[LDA] Ni3Pd [Fm-3m], at 7.5 GPa: magnetization M = 0.37 μB/atom; vs experimental value: Ni0.75Pd0.25 (alloy, Fm-3m) at ambient pressure: saturation moment per atom 0.59 μB